First-principles data

Task: estimate the DFT-HSE06 result for InAl3P3As (space group No. 25) (-0.75% biaxial strain in the (001) plane).
Answer: computed band gap 2.01 eV

Q: What does DFT-HSE06 give for K2MgC2O6 (space group R-3m)?
A: The computed band gap is 6.18 eV.

Task: estimate the DFT-r2SCAN result for Nb4Ni4SiGe3 (space group No. 107).
Answer: computed band gap 0.00 eV

Q: What does DFT-HSE06 give for HgAlTeBr (space group No. 156)?
A: The computed band gap is 2.92 eV.

Task: estimate the DFT-HSE06 result for CdHg5S4Te2 (space group P3m1).
Answer: computed band gap 0.00 eV

Task: estimate the DFT-PBEsol result for Zr4PdZn (space group No. 65).
Answer: computed band gap 0.00 eV

Q: What does HISS give for MoZn2Al (space group No. 123) (+1.5% shear strain between [100] and [001])?
A: The computed band gap is 0.00 eV.

Q: What does DSH give for Ga5Al3P8 (space group P3m1) (on the lattice of Ga5Al3As8)?
A: The computed band gap is 2.22 eV.

Experimentally, unstrained ZnSe (F-43m) has a band gap of 2.7 eV (bulk).
Task: estimate the PBEsol+SOC result for cubic ZnSe (+1.5% uniaxial strain along [110]).
Answer: computed band gap 0.99 eV

Task: estimate the DFT (LDA) result for TiTaAuC (space group R3m).
Answer: computed band gap 0.00 eV

Task: estimate the DFT-PBEsol result for Hf5Zn (space group No. 123).
Answer: computed band gap 0.00 eV

Q: What does DFT-HSE06 give for HgZnSeS (space group No. 9) (-1.2% uniaxial strain along [010])?
A: The computed band gap is 1.26 eV.

Q: What does DFT-PBEsol give for RbKAuAs (space group No. 11)?
A: The computed band gap is 0.90 eV.

Experiment gives unstrained Cu2ZnGeSe4 (I-4) a band gap of 1.38 eV (powder, diffuse reflectance).
Task: estimate the DFT-PBEsol result for Cu2ZnGeSe4 (space group I-4) (on the lattice of Cu2ZnSnSe4).
Answer: computed band gap 0.00 eV

Task: estimate the DFT-r2SCAN result for NbMo2 (space group Fmmm).
Answer: computed band gap 0.00 eV

Task: estimate the PBE0 result for ScZnAlO4 (space group No. 160) (-1.2% uniaxial strain along [0001]).
Answer: computed band gap 5.86 eV